[DFT-LDA] Ti2C [P-3m1], neutral C vacancy, 27-atom cell: density of states within about 0.4 eV of the Fermi energy = 0.954 states/eV per atom
[GGA-PBEsol] Co2PtPd intermetallic [P4/mmm, No. 123], Li_Pd, dopant: Li, 12.5%: cell parameter a = 2.641 angstrom, length of lattice vector c = 14.66 angstrom, average distance from the impurity site to the 12 nearest atoms = 2.617 angstrom, change in average atomic volume = -0.450 %
[HISS] silver tin telluride Ag2SnTe3 [Cmc21, No. 36], (100)-oriented surface, 13.5 Å thin film: calculated band-gap energy = 1.39 eV [observed: bulk Ag2SnTe3 (phase not stated): band gap = 0.08 eV (electrical)]
[GGA-PBEsol] Pb2Sn4TeSSe4 [Cmmm]: bulk elastic modulus = 53 GPa
[optB88-vdW] Ir4NbSn7 intermetallic [Amm2, No. 38], pair arrangement: intermediate (remark: doubtful: it includes the strain energy of another functional's geometry): E(pair) − E(isolated defects) = 0.291 eV
[PET-OMat-S (machine-learned potential)] Cu3Sn intermetallic [P63/mmc, No. 194]: cell volume per atom = 14.5 Å³ per atom [observed: Cu3Sn (Cmcm): volume = 14.27 Å³/atom (293 K, diffraction)]
[DFT-LDA] potassium copper vanadium sulfide K2CuVS4 [Fddd, No. 70], P_S, 1 of 16 replaced: M_tot per cell = 1 μB, maximum local spin moment = 0.543 μB
[rMS-RPBEl] hafnium tantalum niobium sulfide HfTaNb2S8, N_S (next to 2 Nb and 1 Ta) in a sheet, 1 of 24 replaced (remark: doubtful): E_vac − E_F = 5.28 eV
[HSE] LaIr [P63/mmc], (10-10) surface, 15.4 Å film: calculated band-gap energy = 0.00 eV
[r2SCAN+D3(BJ)] LaAt3 [Cmcm, No. 63]: calculated band-gap energy = 1.83 eV
[GGA-PBEsol] NaBaAgSnS4 [I-4, No. 82], neutral Vac_Ba, 32-site supercell, all Δμ = 0 relative to the elemental phases: defect formation enthalpy ΔH_f = 5.65 eV
[HSE] HfPt9Sn2 intermetallic [P4/mmm, No. 123]: density of states within about 0.4 eV of the Fermi energy = 0.229 states/eV per atom
[r2SCAN+D3(BJ)-ATM] scandium iridium indium oxide Sc2IrInO8 [Cmmm, No. 65]: density of states within about 0.4 eV of the Fermi energy = 0.408 states/eV per atom
[HISS+SOC] ordered In0.2Al0.8Sb(100) surface [I-4, No. 82], 4.9 Å thin film (remark: doubtful: it includes the strain energy of another functional's geometry): surface energy σ = 1.04 J m-2
[MS1] niobium nickel arsenide NbNiAs, (100)-oriented film, thickness of about 9 Å, with substitution of the outermost As by P: density of states within about 0.2 eV of the Fermi energy = 0.531 states/eV per atom
[DFT-LDA] yttrium iridium germanide Y2IrGe [P21/m, No. 11]: density of states within about 0.2 eV of the Fermi energy = 0.759 states/eV per atom